Computed values

K3OsBr2F6 (C2/m)
functional: HSE
calculated Eg^dir: 2.08 eV

europous bromide (P-3m1)
functional: r2SCAN+rVV10
calculated Eg^dir: 1.11 eV

CsTc(O2)2NCl (P212121)
functional: HSE
calculated Eg^dir: 4.17 eV
calculated E_gap with SO coupling: 4.14 eV

MnB2I8 (C2/m)
functional: HSE
calculated Eg^dir: 3.16 eV
calculated E_gap with SO coupling: 3.08 eV

Ag2HfTeO6 (R3)
functional: r²SCAN
calculated Eg^dir: 1.23 eV
calculated E_gap with SO coupling: 1.14 eV

TlY(SeO4)2 (C2/m)
functional: r²SCAN
calculated Eg^dir: 4.77 eV
calculated E_gap with SO coupling: 4.52 eV

Sr3ZnNiO6 (R-3c)
functional: r2SCAN+U
calculated Eg^dir: 1.91 eV

Li2LaNpO6 (R-3)
functional: HSE
calculated Eg^dir: 3.20 eV
calculated E_gap with SO coupling: 2.80 eV
calculated direct band gap with SOC: 2.85 eV

K2Cu3P4O12F4 (P2_1/c)
functional: HSE
calculated Eg^dir: 4.06 eV

chalcopyrite lithium selenoindate (I-42d)
functional: HSE
calculated Eg^dir: 2.61 eV
calculated E_gap with SO coupling: 2.48 eV
calculated direct band gap with SOC: 2.48 eV
observed: LiInSe2 (Pna21): band gap = 2.83 eV (300 K, UV-vis-NIR transmission), band gap = 2.83 eV (298 K)

LiCaUF8 (I-4)
functional: HSE
calculated Eg^dir: 3.48 eV

Na2Co3Cl8 (R-3m)
functional: HSE
calculated Eg^dir: 4.32 eV

C24H20BrNO3 (P1)
functional: HSE
calculated Eg^dir: 5.15 eV
calculated E_gap with SO coupling: 5.10 eV

Ce4PaO10 (I4/m)
functional: HSE
calculated Eg^dir: 0.25 eV

CsTe2O6 (R-3m)
functional: HSE
calculated Eg^dir: 1.55 eV
calculated E_gap with SO coupling: 1.52 eV
calculated direct band gap with SOC: 1.55 eV
observed: band gap = 1.36 eV (powder, diffuse reflectance)

Rb2Sn2BiAs (P3m1)
functional: HSE
calculated Eg^dir: 0.27 eV
calculated E_gap with SO coupling: 0.00 eV

KSbBr2F4 (P4_2/m)
functional: HSE
calculated Eg^dir: 4.33 eV
calculated E_gap with SO coupling: 4.06 eV
calculated direct band gap with SOC: 4.28 eV

ScIn(BO3)2 (R-3)
functional: GW (G₀W₀@r2SCAN)
calculated Eg^dir: 7.12 eV
renormalisation factor Z at the valence-band maximum: 0.79
quasi-particle pole strength at the conduction band bottom: 0.84
calculated E_gap with SO coupling: 6.81 eV
calculated direct band gap with SOC: 7.11 eV

La2NICl2 (C2/m)
functional: HSE
calculated Eg^dir: 3.20 eV
calculated E_gap with SO coupling: 2.97 eV
calculated direct band gap with SOC: 3.05 eV

K3GdCl6 (R-3)
functional: HSE
calculated Eg^dir: 6.60 eV

Tc4Si7 (P-4c2)
functional: HSE
calculated Eg^dir: 1.80 eV
calculated E_gap with SO coupling: 1.74 eV

BaSrPuO6 (P312)
functional: r²SCAN
calculated Eg^dir: 0.71 eV
calculated E_gap with SO coupling: 0.39 eV

KTaCl6 (C2/c)
functional: r2SCAN+rVV10
calculated Eg^dir: 3.02 eV
calculated E_gap with SO coupling: 2.96 eV

CaHgGa2Br8 (R-3)
functional: HSE
calculated Eg^dir: 2.99 eV
calculated E_gap with SO coupling: 2.89 eV
calculated direct band gap with SOC: 3.01 eV